[SCAN] monoclinic HfO₂ (space group P2₁/c, #14), (010) surface, 7.8 Å thick layer: computed direct band gap = 2.290 eV; vs experiment: bulk HfO2 (monoclinic, P21/c): smallest direct gap 5.61 eV (powder, 300 K, diffuse reflectance)
[MACE-MPA-0 (machine-learned potential)] Li₃Al₂GaO₆ (space group C2/m, #12): formation energy per atom = -2.4 eV/atom